Simulation summary

tetragonal YOBr in P4/nmm | rev-vdW-DF2 | net magnetization 0.00 Bohr magnetons per atom
trigonal BaPb<sub>2</sub>F<sub>6</sub> in P3 | the Bethe-Salpeter equation (on r2SCAN's bands) | S<sub>1</sub> exciton binding energy (BSE) 0.999 eV | energy of the first bright exciton relative to the lowest singlet exciton 0.000 meV | energy of the first non-dark singlet exciton relative to the lowest singlet 0.000 meV | total oscillator strength density of the lowest-lying bright exciton 1.78 per nm³ | oscillator strength of the first bright exciton along its strongest polarization direction 5.3 per nm³ | ΔE<sub>ST</sub> 580.1 meV
Hf3GeO8 in P-43m | GGA-PBE | net magnetization 0.00 Bohr magnetons per atom
orthorhombic V<sub>2</sub>N<sub>3</sub> in Pnma | r²SCAN | density ρ 5.81 g/cc | E<sub>hull</sub> (compound itself excluded from the hull) 301 meV atom⁻¹ | atomisation energy per atom 5.53 eV atom⁻¹ | DOS(E<sub>F</sub>) 0.31 per eV per atom
monoclinic RhPd<sub>8</sub>As in C2/m | GGA-PBE | density ρ 11.19 g/cc | E<sub>hull</sub> (compound itself excluded from the hull) 36 meV atom⁻¹ | atomisation energy per atom 3.96 eV atom⁻¹ | DOS(E<sub>F</sub>) 1.54 per eV per atom
orthorhombic CrB<sub>4</sub> in Pnnm | GGA-PBE | net magnetization 0.00 Bohr magnetons per atom
cubic Mn<sub>4</sub>Mo<sub>3</sub>O<sub>13</sub> in P-43m | r2SCAN+U | maximum local magnetic moment 4.02 μ_B | magnetization 0.00 T | lowest energy among non-FM spin configurations, referenced to FM -12.1 meV per magnetic atom
PbBr2 in P21/m | HSEsol | formation energy from the elements -0.98 eV atom⁻¹; vs lab value: PbBr2 (Pnma): formation enthalpy = -278.7 kJ/mol (standard enthalpy quoted from a thermochemical table)
orthorhombic LiNpO<sub>4</sub> in Cmmm | r²SCAN | atomic volume 12.1 Å³ per atom
orthorhombic LiCrSiO<sub>4</sub> in Imma | r²SCAN | net magnetization 0.00 Bohr magnetons per atom
rhombohedral K<sub>2</sub>FeIO<sub>6</sub> in R-3m | r2SCAN+U | atomic volume 13.4 Å³ per atom
orthorhombic Sc<sub>2</sub>Ir<sub>3</sub>Si<sub>5</sub> in Ibam | r²SCAN | formation energy from the elements -0.93 eV atom⁻¹
DyMgPd2 in Fm-3m | r²SCAN | dysprosium d-orbital projected density of states at the Fermi energy 0.84 per eV per Dy atom
trigonal CaCo<sub>2</sub>O<sub>6</sub> in P-31m | r²SCAN | density ρ 4.19 g/cc | E<sub>hull</sub> (compound itself excluded from the hull) 98 meV atom⁻¹ | atomisation energy per atom 4.60 eV atom⁻¹ | DOS(E<sub>F</sub>) 0.71 per eV per atom
trigonal CuTi<sub>2</sub>TaS<sub>6</sub> in P-31m | r2SCAN+rVV10 | net magnetization 0.00 Bohr magnetons per atom
RbTaS3 in Cmc2_1 | HSE | computed electronic band gap 1.93 eV
orthorhombic Fr<sub>3</sub>AuSn<sub>4</sub> in Imm2 | r²SCAN | density ρ 5.96 g/cc | E<sub>hull</sub> (compound itself excluded from the hull) 27 meV atom⁻¹
tetragonal Mn<sub>4</sub>Ni<sub>2</sub>RhPd in I4/mmm | r²SCAN | net magnetization 0.00 Bohr magnetons per atom
tetragonal VF<sub>2</sub> in I4<sub>1</sub>/amd | r2SCAN+U | density ρ 3.67 g/cc | E<sub>hull</sub> (compound itself excluded from the hull) 73 meV atom⁻¹; vs lab value: VF2 (tetragonal, P42/mnm): density = 3960 kg/m³
GdAlSi2 in P-3m1 | r²SCAN | atomic volume 19.9 Å³ per atom
triclinic MgFe<sub>4</sub>MoO<sub>8</sub> in P-1 | r2SCAN+U | computed electronic band gap 0.67 eV
trigonal V<sub>2</sub>OCl<sub>2</sub> in P-3m1 | r2SCAN+rVV10 | atomic volume 15.8 Å³ per atom
Pb2FeMoO6 in Fm-3m | r2SCAN+rVV10 | maximum local magnetic moment 3.76 μ_B | magnetization 0.38 T | absolute value of the spin polarization at E<sub>F</sub> 100 % | lowest energy among non-FM spin configurations, referenced to FM 113 meV per magnetic atom
rhombohedral CsTl<sub>4</sub>Cl<sub>5</sub> in R-3m | r²SCAN | formation energy from the elements -1.36 eV atom⁻¹